Computed values

1. thallium copper hafnium sulfide TlCuHfS3 (No. 63): DFT (r2SCAN) net magnetization 0.0 μB/atom
2. lutetium zinc gallium oxide LuZnGaO4 (No. 10): DD-r2SCANH with spin-orbit coupling computed band gap 5.0 eV
3. zirconium tin oxide Zr2SnO5 (No. 14): hybrid DFT (HSE06) computed band gap 1.8 eV
4. thallium platinum bromide Tl2PtBr4 (No. 139): hybrid DFT (HSE06) computed band gap 2.2 eV
5. As2P2S4 (No. 14): DFT (r2SCAN) mean atomic volume 27 Å³/atom
6. scandium boride Sc2B (No. 166): DFT (r2SCAN) enthalpy of formation -0.4 eV atom⁻¹
7. LaRu2Ge2 (I4/mmm), element: Ge: a learned potential, harmonic, on a structure that the potential relaxed and DFT didn't frequency of the softest zone-centre optic mode with a machine-learning interatomic potential (negative when imaginary) 111 cm⁻¹, highest zone-centre mode wavenumber from an ML force field neglecting LO/TO splitting 288 cm⁻¹, minimum phonon frequency over cell-doubling q-points with a machine-learned interatomic potential (negative values denote imaginary frequencies) 78 cm⁻¹, imaginary soft-mode frequency from an ML potential (most negative value, 0 if none) 0 cm⁻¹, MLIP maximum phonon frequency 289 cm⁻¹, mean phonon frequency ⟨ω⟩ (MLIP) 174 cm⁻¹
8. calcium pyroniobate (No. 4): DFT (r2SCAN) electronic dielectric constant 4.47, frequency of the lowest-lying optic mode at the zone centre 60 cm⁻¹, highest phonon frequency at Γ with the non-analytical term correction 888 cm⁻¹, average frequency ω_avg of the polar lattice vibrations 127 cm⁻¹, ionic dielectric constant ε_ion 31.5
9. barium bismuth platinum oxide Ba2BiPtO6 (No. 225): DFT (PBEsol) mass density 8.60 g/cm3, density of states at the Fermi level 0.80 per eV per atom
10. strontium calcium silver oxide Sr2CaAg2O5 (No. 71): r2SCAN+rVV10 net magnetization 0.0 μB/atom
11. CsIF (No. 139): r2SCAN+rVV10 mass density 4.66 g/cm3, energy relative to competing phases 6 meV/atom, crystal binding energy relative to isolated atoms 3.01 eV atom⁻¹
12. thallium iron gallium selenide Tl2FeGaSe4 (No. 115): hybrid DFT (HSE06) computed smallest direct band-gap energy E_g,dir 1.42 eV
13. calcium gallium oxide Ca2Ga2O5 (No. 46): DFT (r2SCAN) mass density 4.58 g/cm3, energy relative to competing phases 9 meV/atom, crystal binding energy relative to isolated atoms 5.30 eV atom⁻¹
14. cesium phosphide Cs3P7 (No. 76): r2SCAN with independent particles and HSE06's gap, at 589 nm refractive-index anisotropy Δn at 589 nm (when below the direct energy gap) 0.014, refractive index n at 589 nm (below the direct band gap) 2.39
15. Cs2BaHgSb2 (Pmc21): r2SCAN+rVV10 mass density 5.79 g/cm3, energy relative to competing phases 26 meV/atom, crystal binding energy relative to isolated atoms 2.44 eV atom⁻¹
16. CmCl3 (No. 176): DFT-LDA TD-DFT optical penetration depth δ_p at λ = 30.4 nm 36.7 nm, TD-DFT optical penetration depth δ_p at λ = 58.4 nm 10.6 nm, 30.4 nm reflectivity calculated with time-dependent DFT 0.57 %, 58.4 nm reflectivity calculated with time-dependent DFT 7.5 %, α⁻¹(30.4 nm)/α⁻¹(58.4 nm) 3.5
17. tellurium(IV) oxide (No. 62): r2SCAN, of the electrons alone, at long wavelengths optical anisotropy Δn 0.588, refractive index n 2.290 [experiment: TeO2 (phase not stated): refractive index = 2.26 (at 633 nm, circularly polarised light); TeO2 (tellurite, Pbca): size of the birefringence = 0.35 (single crystal, at 671 nm)]
18. holmium ruthenium phosphide HoRu2P2 (No. 139): DFT (PBEsol) thermal pressure coefficient at 300 K (PBEsol) 4.48 MPa/K
19. silver(I) selenide (No. 194): r2SCAN+rVV10 enthalpy of formation 0.0 eV atom⁻¹ [experiment: Ag2Se (P212121): formation enthalpy = -9 kcal/mol (298 K)]
20. Sr2TaSbO6 (P21/c): DFT (r2SCAN) mass density 6.66 g/cm3, energy relative to competing phases 146 meV/atom, crystal binding energy relative to isolated atoms 5.84 eV atom⁻¹
21. alpha-NaFeO2-type potassium bismuth disulfide: DFT (r2SCAN) static relative permittivity 47
22. bismuth scandium gallium oxide Bi2ScGaO6 (No. 146): HSE06, of the electrons alone, at long wavelengths optical anisotropy Δn 0.052, refractive index n 2.240
23. intermetallic NiGa (No. 191): DFT (r2SCAN) mean atomic volume 14 Å³/atom [experiment: NiGa (Pm-3m): volume = 12.02 Å³/atom (diffraction)]
24. ZnPt3O6 (Cmmm): DFT (r2SCAN) net magnetization 0.0 μB/atom
25. monoclinic SiAs (C2/m): hybrid DFT (HSE06) computed smallest direct band-gap energy E_g,dir 1.64 eV [experiment: band gap = 1.45 eV (powder, diffuse reflectance)]
26. Cu2Si3P5 (No. 8): DFT (r2SCAN) mass density 3.43 g/cm3, energy relative to competing phases 39 meV/atom, crystal binding energy relative to isolated atoms 4.10 eV atom⁻¹, density of states at the Fermi level 0.19 per eV per atom
27. Ta2MoS6 (P-62m): DFT (r2SCAN) mean atomic volume 22 Å³/atom
28. lithium copper gallium antimonide Li2CuGaSb2 (No. 115): hybrid DFT (HSE06) computed band gap 0.0 eV
29. BiTh2SbN2 (No. 49): DFT (r2SCAN) mass density 9.40 g/cm3, energy relative to competing phases 39 meV/atom, crystal binding energy relative to isolated atoms 5.80 eV atom⁻¹, density of states at the Fermi level 0.16 per eV per atom
30. WOCl3 (Imm2): r2SCAN+D4 net magnetization 0.0 μB/atom
31. lithium cadmium selenide Li2CdSe2 (No. 160): r2SCAN+rVV10 net magnetization 0.0 μB/atom
32. praseodymium metaborate (No. 15), temperature: 300: DFT (PBEsol) lattice thermal conductivity along the most conductive direction at 300 K from the Boltzmann transport equation with PBEsol 8.96 W/(m·K), orientation-averaged κ_ph at 300 K with all elements monoisotopic, from PBEsol Boltzmann transport 5.26 W/(m·K), four-phonon scattering fraction for heat-carrying phonons at 300 K (BTE, PBEsol) 13 %, Λ_50 (PBEsol phonon BTE, 300 K) 12.8 nm